{"formula": "Tl2ZrGe3O9", "sg": "P63/m", "xc": "HSE06", "calculated VBM–CBM gap [eV]": 4.39}
{"formula": "VS4I", "sg": "C2/c", "xc": "r²SCAN", "fractional area of the dominant set of symmetry-equivalent faces on the Wulff polyhedron [%]": 55}
{"formula": "CaFe2O4", "sg": "Cmcm", "xc": "r2SCAN+U", "E_form [eV per atom]": -2.17, "experimental value": "CaFe2O4 (Pnma): formation enthalpy = -1476.5 kJ/mol (298 K)"}
{"formula": "Ta2Cr2C3", "sg": "#166", "xc": "PBEsol", "E_form [eV per atom]": -0.38}
{"formula": "cubic lanthanum titanium trioxide", "sg": "#221", "xc": "r²SCAN", "crystallographic density Dx [g/cc]": 6.40, "formation energy with respect to competing phases [meV per atom]": 43, "atomization energy per atom [eV per atom]": 6.90, "electronic density of states at the Fermi level N(EF) [per eV per atom]": 0.41}
{"formula": "Sc8ZrTi9B36", "sg": "#166", "xc": "r²SCAN", "mean atomic volume [A^3/atom]": 9.3}
{"formula": "hcp zinc metal", "sg": "#194", "case": "no spin", "xc": "r²SCAN", "E_form [eV per atom]": 0.00}
{"formula": "Hf3Ni5", "sg": "Cmcm", "case": "(111) surface, no spin", "xc": "r²SCAN", "E_surf [J/m^2]": 2.08}
{"formula": "ZrCoSn", "sg": "#189", "xc": "r²SCAN", "mean atomic volume [A^3/atom]": 17.6, "experimental value": "volume = 17.48 Å³/atom (diffraction)"}
{"formula": "Mg2Co3Si", "sg": "#194", "xc": "r²SCAN", "compression modulus [GPa]": 128}
{"formula": "Sn11RuO24", "sg": "#47", "xc": "r²SCAN", "mean atomic volume [A^3/atom]": 12.0}
{"formula": "BaGa2Sb2", "sg": "Pnma", "case": "interstitial H", "xc": "r2SCAN+rVV10, against HSE06's band edges", "formation energy of H_i⁺ at the VBM [eV]": 1.06}
{"formula": "FeNiSi", "sg": "Pnma", "xc": "r2SCAN+rVV10", "E_form [eV per atom]": -0.36}
{"formula": "G-phase Zr6Ni7Al16", "xc": "r²SCAN", "compression modulus [GPa]": 142}
{"formula": "YAg16Ga8Al7Te32", "sg": "#82", "xc": "r2SCAN+rVV10", "crystallographic density Dx [g/cc]": 5.63, "formation energy with respect to competing phases [meV per atom]": 19, "atomization energy per atom [eV per atom]": 3.26}
{"formula": "BaSrZnS3", "sg": "#62", "xc": "an estimate of Ce³⁺'s light (PBEsol ΔSCF and a learned potential's force constants)", "predicted Stokes shift ΔS of the Ce³⁺ activator [eV]": 0.23, "estimated bandwidth of each component of the Ce³⁺ emission doublet at 300 K [meV]": 189}
{"formula": "Cu2CdSnTe2S2", "sg": "#5", "case": "temperature: 300", "xc": "Boltzmann equation in r2SCAN+rVV10", "r2SCAN BTE lattice thermal conductivity at 300 K, averaged over x, y and z [W/mK]": 3.93, "κ_lat along the lowest-conductivity axis (T = 300 K, BTE, r²SCAN) [W/mK]": 3.52, "κph anisotropy ratio (max/min, 300 K, r2SCAN-BTE)": 1.18, "average relative linewidth ⟨Γ/ω⟩ at 300 K from the r2SCAN phonon Boltzmann equation [%]": 2.01, "fractional contribution of intermode tunnelling to κph at T = 300 K from the phonon Boltzmann equation in r2SCAN [%]": 1.68}
{"formula": "ordered In0.75Al0.25As", "sg": "#215", "xc": "the study of doping limits (r2SCAN+rVV10, against HSE06's band edges)", "upper limit of the Fermi level under n-type doping, measured down from the CBM [eV]": -0.76, "p-type dopability limit above the valence band edge [eV]": -0.38, "lower of the n-type and p-type doping limits [eV]": -0.76}
{"formula": "nickel digermanide", "sg": "#64", "xc": "r²SCAN", "magnetization M [Bohr magnetons per atom]": 0.00}
{"formula": "Y2GaSi", "sg": "Amm2", "case": "temperature: 1200", "xc": "PET-OMat", "maximum minus minimum axial CTE (300–1200 K, uMLIP MD) [10⁻⁶/K]": 5.7}
{"formula": "monoclinic strontium chromate(VI)", "xc": "r²SCAN", "magnetization M [Bohr magnetons per atom]": 0.00}
{"formula": "CaNiIn4", "sg": "#63", "case": "no spin", "xc": "r2SCAN+rVV10", "mean atomic volume [A^3/atom]": 22.0, "experimental value": "CaNiIn4 (Cmcm): volume = 22.13 Å³/atom (diffraction)"}
{"formula": "zirconium(IV) sulfide", "sg": "#164", "case": "start: r²SCAN", "xc": "G₀W₀@r2SCAN", "smallest direct energy gap from single-shot GW with r²SCAN orbitals and eigenvalues [eV]": 2.40, "Eg,dir − Eg (G0W0 on r2SCAN) [eV]": 0.81}
{"formula": "CaTa2O4", "sg": "#57", "xc": "HSE06", "E_form [eV per atom]": -2.76}
{"formula": "NaZr2S4", "sg": "R-3m", "case": "neutral S vacancy, S-rich", "xc": "r²SCAN", "E_form [eV]": 4.05}
{"formula": "W2Al", "sg": "P-3m1", "case": "(11-20) surface", "xc": "r²SCAN", "remark": "on (11−20), next to W", "kinetic barrier to dissociation of surface-bound N2 with the r2SCAN meta-GGA [eV]": 0.70}
{"formula": "CsCl-type SrCd", "xc": "r²SCAN", "mean atomic volume [A^3/atom]": 32.9, "experimental value": "volume = 32.07 Å³/atom (diffraction)"}
{"formula": "Ga2SiTe", "sg": "#122", "case": "Cl interstitial", "xc": "r2SCAN+rVV10", "remark": "may include the filling of a band, with the framework broken", "E_bind (single Cl interstitial) [eV]": -0.86}
{"formula": "Pa15VN16", "sg": "#229", "case": "no spin", "xc": "r²SCAN", "crystallographic density Dx [g/cc]": 13.17, "atomization energy per atom [eV per atom]": 7.18, "electronic density of states at the Fermi level N(EF) [per eV per atom]": 0.434}
{"formula": "orthorhombic beryllium silicon nitride", "sg": "#33", "xc": "HSE06", "calculated Eg (direct) [eV]": 6.67}
{"formula": "TaGa3", "sg": "#139", "case": "(112) surface plane, slab: large", "xc": "RPBE", "H adsorption energy (RPBE) [eV]": -0.34}
{"formula": "Mo3Si4", "sg": "#139", "case": "He interstitial", "xc": "r²SCAN", "E_bind (single He interstitial) [eV]": -5.17, "ΔV_rel(He_i) [Å^3]": 6.5, "difference in total cell magnetic moment (with minus without one interstitial He atom) [μ_B]": 0.00}